trigonal CdZn₂Be₃Se₃Te₃ (space group P31m)
functional: DFT-PBEsol
V/N: 23.1 Å³/atom

orthorhombic Y₅Ge₆ (space group Cmmm), Ga on the Ge site (GaGe) (9-fold site), 8.33% Ga substitution
functional: DFT-PBEsol
electronic density of states near the Fermi level (within about 0.4 eV): 0.457 states/eV per atom

(100) tetragonal Ru₂YGeSi surface (space group I4mm), thickness t = 8.3 Å
functional: DFT (r2SCAN)
electronic density of states near the Fermi level (within about 0.2 eV): 0.719 states/eV per atom

monoclinic TaZr₇C₄N₄ (space group Pm)
functional: DFT-PBEsol
bulk modulus B0: 256 GPa

Ti3AlN2 (space group P63/mmc), neutral Ti vacancy (6-fold site), 48-atom cell
functional: DFT (r2SCAN)
electronic density of states near the Fermi level (within about 0.4 eV): 0.434 states/eV per atom

rhombohedral Bi₂IrLiO₆ (space group R3), neutral missing O atom (VO) (next to 1 Ir), supercell size: 30 atoms, reference: pure elements
functional: r2SCAN+D3(BJ)
energy of formation: 3.00 eV

cubic Mg₂Ca₆N (space group Fm3̄m)
functional: DFT (r2SCAN)
heat of formation: -0.35 eV per atom

(110) tetragonal Al₂CuNi₃ surface (space group P4/mmm), thickness t = 6.1 Å
functional: hybrid DFT (HSE06)
electron work function: 4.94 eV

(112̄0) trigonal Al₃Cu₂Rh surface (space group P3̄m1), thickness t = 6.3 Å
functional: DFT (r2SCAN)
electron work function: 4.80 eV

ScHfN2 (space group R-3m), (11-20) surface, 9.5 Å film
functional: HSE12s
electronic density of states near the Fermi level (within about 0.2 eV): 0.384 states/eV per atom

(112̄0) rhombohedral Zr₂MgN surface (space group R3m), thickness t = 8.2 Å
functional: hybrid DFT (HSE06)
remark: doubtful: it includes the strain energy of another functional's geometry
surface energy γ: 1.71 J/m^2

tetragonal AlRbF₂Cl₂ (space group P4/mmm)
functional: DFT (r2SCAN)
V/N: 19.1 Å³/atom

TbAgTe2 (space group P-421m)
functional: PBEsol+SOC
remark: not the ground state
magnetic moment: 1.48 Bohr magnetons per atom

orthorhombic ZnAgRbS₂ (space group Cmme)
functional: r2SCAN+D4
calculated widest band gap in the vicinity of the Fermi level: 2.341 eV
calculated HOMO-LUMO gap: 2.341 eV
experiment: ZnAgRbS2 (alloy, I4/mmm): band gap 2.05 eV (UV-vis diffuse reflectance)

Ba2LuBiO6 (space group C2/m), neutral Ba vacancy, 30-atom cell
functional: r2SCAN+rVV10
cell spin magnetic moment: 2 Bohr magnetons
largest local spin magnetic moment μ_spin: 0.190 Bohr magnetons

orthorhombic GaAlCu₂Y (space group Fmm2)
functional: DFT-PBEsol
electronic density of states near the Fermi level (within about 0.4 eV): 0.484 states/eV per atom
energy relative to the composition-weighted average of YCu₂Ga₂ and YCu₂Al₂ in their I4/mmm forms: -2.614 meV atom⁻¹

Pt2Co2SiGe (space group P4mm), Ga substituting for Si, 1 in 4
functional: mBEEF
remark: doubtful: it includes the strain energy of another functional's geometry
energy of substitution: 0.20 eV

(100) tetragonal Pt₇MnSi₂ surface (space group I4/mmm), thickness t = 3.9 Å
functional: DFT-PBEsol
remark: not the ground state
electronic density of states near the Fermi level (within about 0.2 eV): 0.529 states/eV per atom
spin polarization near EF: -4.89 %
largest local spin magnetic moment μ_spin: 3.927 Bohr magnetons

rhombohedral LaGaO3 (space group R-3c), Cd substituting for La, 1 in 8
functional: hybrid DFT (HSE06)
calculated widest band gap in the vicinity of the Fermi level: 4.834 eV
calculated HOMO-LUMO gap: 0.000 eV
largest local spin magnetic moment μ_spin: 0.079 Bohr magnetons
experiment: undoped LaGaO3 (Pnma): band gap 4.4 eV

MoO3-II (space group P21/m), Cr substituting for Mo, 1 in 8
functional: r2SCAN-L
remark: doubtful: it includes the strain energy of another functional's geometry
energy of substitution: 2.38 eV

Hf2PtSe4Te2, neutral Te-on-Se antisite (site 2 of 4) in a sheet, 27-atom cell, from the pure elements
functional: PET-MAD-S 1.6 (machine-learned potential)
energy of formation: 0.62 eV

Sc3Sb2Te (space group P63/mmc), neutral Te vacancy, 48-atom cell
functional: MS-B86bl
electronic density of states near the Fermi level (within about 0.4 eV): 0.414 states/eV per atom

(100) monoclinic NiPd₂VGe₂ surface (space group P2₁/m), thickness t = 12.4 Å
functional: HSEsol
calculated bandgap: 0.00 eV

monoclinic AlGaIn₃As₃Sb₂ (space group Cm)
functional: DFT (r2SCAN)
V/N: 28.7 Å³/atom